Within r²SCAN+D4, Al₃B₅As₈ in No. 8 (+2% (010) biaxial strain) is found to have a density of states within about 0.4 eV of the Fermi level of 0.100 states/eV per atom.

Within DFT (PBE), ZnCr2Se4 in Fd-3m (-0.8% uniaxial strain along [111]) (remark: doubtful: the gap is so narrow that the bands may be crossed or inverted) is found to have a calculated band gap of 0.08 eV. When unstrained ZnCr2Se4 (spinel, Fd-3m) is measured, the optical gap is 1.28 eV (absorption edge).

Within PBE+U, Sr4CoMoO8 in Cmmm is found to have a largest spin moment on one atom of 2.710 μB.

ScAg₂Cd intermetallic in No. 225 was studied in revTPSS, where its formation energy equals -0.26 eV per atom.

Within HSE06@PBE, a two-dimensional crystal of WSSe (+4% uniaxial strain along the shortest lattice vector) is found to have an ionization potential of 5.57 eV.

GeSe₂ in No. 205 was studied in DFT (PBEsol) (remark: doubtful: it includes the strain energy of another functional's geometry), where its energy relative to the I-42d structure equals 81.42 meV/atom.

V₆CoNi intermetallic in No. 200 was studied in DFT (r2SCAN), where its density of states within about 0.2 eV of the Fermi level equals 0.995 states/eV per atom.

Y₂NiO₄ (yttrium nickel oxide) in No. 139 was studied in MACE-MPA-0 (machine-learned potential), where its bulk modulus equals 137 GPa.

YIn₂N₃ (yttrium indium nitride) in No. 71 was studied in MACE-MPA-0 (machine-learned potential) (remark: without LO-TO splitting), where its highest zone-center phonon frequency equals 455 cm⁻¹.

Within DFT (PBEsol), ZrSiO4 in P2 is found to have a formation energy of -3.03 eV per atom. Experiment gives ZrSiO4 (phase not stated) a formation enthalpy of -2033.4 kJ/mol (298 K).

rutile TiO₂ was studied in DFT (PBEsol), where its volume equals 10.4 Å³ per atom. Experimentally, it has a volume of 10.40 Å³/atom (diffraction).

Within DFT (r2SCAN), VMn₂Al intermetallic in No. 131 (remark: doubtful: it includes the strain energy of another functional's geometry) is found to have an energy relative to the Fm-3m order of 28.80 meV/atom.

Within MS2, LuAu₂In intermetallic in No. 225 is found to have a density of states within about 0.2 eV of the Fermi level of 0.402 states/eV per atom and a mean Fermi velocity of 8.984 10⁵ m/s.

Hf₂Zr₂N₃ (hafnium zirconium nitride) in No. 160 was studied in PET-OMAD-S (machine-learned potential), where its elastic constant C44 equals 73.31 GPa, its Poisson's ratio (Hill average) equals 0.289, its longitudinal speed of sound in a polycrystal equals 5.577 km/s, its transverse speed of sound in a polycrystal equals 3.038 km/s and its elastic Debye temperature equals 426.6 K.

Within DFT (PBEsol), CdZn4S5 in R3m (+1.2% biaxial strain in the (0001) plane) is found to have a lattice constant a of 3.889 Å, a lattice constant c of 47.17 Å, a density of 4.308 g/cm³, a mean distance to the nearest neighbour of 2.340 Å, a shortest distance from Cd to its first shell of neighbours of 2.474 Å and a longest distance from Cd to its first shell of neighbours of 2.513 Å.

B₆N₅P in No. 155 was studied in HSE06@PBE, where its calculated band gap equals 2.62 eV.

Nb₄KO₅F in No. 123 was studied in SCAN, where its calculated band gap equals 0.00 eV.

VMoN₂ (vanadium molybdenum nitride) in No. 25 was studied in MACE-MPA-0 (machine-learned potential) (remark: without LO-TO splitting), where its highest zone-center phonon frequency equals 500 cm⁻¹.

RuCoGeSi in No. 31 was studied in TPSS, where its net magnetic moment equals 0.12 μB per atom.

Within MACE-MPA-0 (machine-learned potential), pyrite-type RuS₂ is found to have a volume of 15.3 Å³ per atom. Experiment gives it a volume of 14.72 Å³/atom (diffraction).

Within DFT (r2SCAN), Cu₂SnS₃ (copper tin sulfide) in No. 8 (Imm2 configuration) is found to have a volume of 20.0 Å³ per atom. In experiments on Cu2SnS3 (Cc), the volume is 20.06 Å³/atom (293 K, diffraction).

monoclinic BiBaO₃ in No. 12 was studied in DFT (r2SCAN), where its volume equals 16.6 Å³ per atom. In experiments on it, the volume is 16.35 Å³/atom (diffraction).

Within SevenNet-0 (machine-learned potential), ScNb₂VB₄ (scandium niobium vanadium boride) in No. 1 (ordered P1 structure with 50% unlike-atom pairs) is found to have a volume of 11.3 Å³ per atom.

Within PBE+D3(BJ), GaIn₃Se₂S₂ in No. 156 (+1.5% (0001) biaxial strain) is found to have a calculated band gap of 0.35 eV.

V₃Ta₂CN₄ in No. 139 was studied in PET-MAD-S 1.6 (machine-learned potential) (remark: without LO-TO splitting), where its highest zone-center phonon frequency equals 756 cm⁻¹.

beta-MoGe₂ (-1% (001) biaxial strain) was studied in DFT (PBEsol), where its lowest optical phonon at the zone centre (negative if imaginary) equals 199.0 cm⁻¹.

Within DFT (r2SCAN), YNi₃ intermetallic in No. 221 is found to have a density of states within about 0.2 eV of the Fermi level of 0.755 states/eV per atom, a mean Fermi velocity of 2.660 10⁵ m/s, a spin polarisation near the Fermi level of -68.46 %, a shear modulus (Hill average) of 56.30 GPa, a Young's modulus (Hill average) of 147.6 GPa and an elastic constant C11 of 184.3 GPa.

Within DFT (PBEsol), TiZrLi₄Si₂O₁₀ in No. 99 (+1.2% (001) biaxial strain) is found to have a calculated smallest direct gap of 3.439 eV.

Within DFT (PBEsol), HfSnO4 in Cmmm (+2.4% biaxial strain in the (001) plane, other dimensions held) is found to have a lowest optical phonon at the zone centre (negative if imaginary) of 118.5 cm⁻¹.

Within DFT (PBEsol), InGaNAs in R3m (+1% biaxial strain in the (11-20) plane) (remark: doubtful) is found to have an energy relative to the unstrained cell of 1.046 meV/atom.

Within vdW-DF, In₅AlP₆ (indium aluminum phosphide) in No. 115 (P = 1.5 GPa) (remark: doubtful: the result may owe much to the strain of another method's geometry) is found to have a hole mass (harmonic mean over directions) of 0.212 m_e.

fluorite-type PtAl2 in Fm-3m was studied in DFT (r2SCAN), where its lattice constant a equals 5.904 Å, its density equals 8.037 g/cm³ and its mean distance to the nearest neighbour equals 2.557 Å. In the lab, it shows a = 5.92 Å (cF12) and a density of 7.963 g/cm³ (X-ray).